r2SCAN+U predicts that the (001) face of BaBi₂O₄ (C2/m, no. 12) has a surface energy γ of 0.06 J/m2.
r2SCAN+rVV10 gives Zr2O2SeS (P4/nmm) an atomic volume of 14.8 Å³ per atom.
HSE06+D3 predicts that GeSi₁₇C₁₈ (Cm, no. 8) has an atomic volume of 10.1 Å³ per atom.
As measured, Tm2Ge2O7 (P41212) has a volume of 12.78 Å³/atom (diffraction). DFT-r2SCAN gives pyrochlore thulium digermanate an atomic volume of 10.8 Å³ per atom.